## Ti4CdAlC2 (P-6m2)
MACE-MPA-0 (machine-learned potential) results
energy of formation: -0.7 eV/atom

## O3-type NaCrS2
r2SCAN meta-GGA results
remark: without LO-TO splitting
top optical phonon: 343 cm-1

## CsScCl4 (P42/nmc), +2% biaxial strain in the (001) plane
rev-vdW-DF2 results
hole mass (harmonic mean over directions): 2.130 m_e

## Heusler LiPd2Ge
PW91+SOC results
density of states within about 0.2 eV of the Fermi level: 0.458 states/eV per atom
mean Fermi velocity: 7.004 10⁵ m/s

## Ba4PbZr5O15 (P4/mmm)
MACE-MPA-0 (machine-learned potential) results
lowest optical phonon at the zone centre (negative if imaginary): -93.33 cm⁻¹

## PtPdSi2 (Pmc21, no. 26), (010) biaxial strain, ε = +2.4%
DFT (PBEsol) results
volume: 15 Å³/atom

## diamond cubic Si (Fd-3m)
PBE0 results
theoretical smallest direct gap: 3.944 eV
measured: smallest direct gap 3.48 eV

## spinel CdAl2Se4, lattice parameters set to CdCr2Se4 values
r2SCAN meta-GGA results
shear modulus (Hill average): 29.24 GPa
Young's modulus (Hill average): 77.80 GPa
elastic constant C11: 95.06 GPa
elastic constant C12: 67.05 GPa
elastic constant C44: 47.64 GPa

## Fe2BSb (P21), +2.25% biaxial strain in the (001) plane
MACE-MPA-0 (machine-learned potential) results
energy relative to the unstrained cell: 6.643 meV/atom
mean in-plane stress, positive in tension: 3.353 GPa

## W3S5Se (Cm, no. 8)
r²SCAN+D3(BJ)-ATM results
remark: doubtful
static permittivity: 11

## GeS, 2D form
revPBE results
ionization energy: 5.0 eV

## Mg2SiO4 (P-3m1, no. 164)
DFT (PBEsol) results
energy relative to the Pnma structure: 60.56 meV/atom

## Pb5S2Se2Te (I-4m2)
DFT (PBEsol) results
remark: doubtful: it relaxed to a cell whose proportions differ from the given one's by over 8%
energy of formation: -0.3 eV/atom

## hexagonal CaLi2, lattice parameters set to CaMg2 values
PET-OMat-S (machine-learned potential) results
bulk modulus: 16 GPa

## monoclinic HfO2, -2.25% biaxial strain parallel to (001), zero out-of-plane strain
r2SCAN meta-GGA results
mean distance to the nearest neighbour: 2.033 Å
shortest distance from O to its first shell of neighbours: 2.003 Å
longest distance from O to its first shell of neighbours: 2.212 Å

## MgLiSn (F-43m, no. 216), under uniaxial strain of +3% in the [111] direction
PET-OMAD-S (machine-learned potential) results
volume: 22 Å³/atom

## c-BN, (001) biaxial strain, ε = -2%
MACE-MPA-0 (machine-learned potential) results
volume: 6 Å³/atom
measured: unstrained BN (F-43m): volume 5.91 Å³/atom (diffraction)

## YZr2Ni3Al3 (Ima2, no. 46)
r2SCAN meta-GGA results
density of states within about 0.4 eV of the Fermi level: 0.530 states/eV per atom

## Pb3Zr2Te7 (I4/mmm, no. 139)
DFT (PBEsol) results
lattice constant a: 5.504 Å
density: 7.205 g/cm³
mean distance to the nearest neighbour: 2.920 Å

## WAl4 (Cm, no. 8)
PET-OMat-S (machine-learned potential) results
volume: 16 Å³/atom

## defect chalcopyrite ZnIn2Te4
PBE+D3(BJ) results
mean electron mass: 0.09 m_e

## SnWO5 (I4mm, no. 107)
DFT (PBE) results
mean electron mass: 0.99 m_e

## BiRuO3 (R3c, no. 161), (0001) biaxial strain, ε = -0.8%
DFT (PBE) results
strain normal to the (0001) plane: 1.239 %

## HfZrO4 (Pc, no. 7), (001) biaxial strain, ε = -1%
DFT (PBEsol) results
remark: doubtful
mean electron mass: 1.98 m_e

## LiLaNi2F8 (I422, no. 97)
r2SCAN meta-GGA results
net moment: 0.3 μB/atom

## HgGeO3 (R32, no. 155), (0001) biaxial strain, ε = -1%
PET-MAD-S 1.6 (machine-learned potential) results
energy relative to the unstrained cell: 3.077 meV/atom
mean in-plane stress, positive in tension: -4.255 GPa

## In2SeS (P-6m2, no. 187)
PBE+D3(BJ) results
theoretical smallest direct gap: 0.450 eV

## Hf3InN4 (Pm-3m)
DFT (PBE) results
remark: without LO-TO splitting
top optical phonon: 458 cm-1

## CoPd (R-3m), +1% uniaxial strain along [0001]
MEAM (force field) results
volume: 13 Å³/atom

## Pt4NiGe5 (P3m1, no. 156)
SevenNet-l3i5 (machine-learned potential) results
elastic constant C11: 107.7 GPa
elastic constant C12: 100.3 GPa
elastic constant C13: 105.4 GPa
elastic constant C33: 227.8 GPa
elastic constant C44: -21.77 GPa

## Ge5Se2Te3 (R-3m)
DFT (PBEsol) results
remark: doubtful: the gap is so narrow that the bands may be crossed or inverted
theoretical smallest direct gap: 0.191 eV

## Sr3ZrTi2O9 (Cmmm, no. 65), (001) biaxial strain, ε = -2.25%
DFT-LDA results
remark: doubtful
hole mass (harmonic mean over directions): 1.150 m_e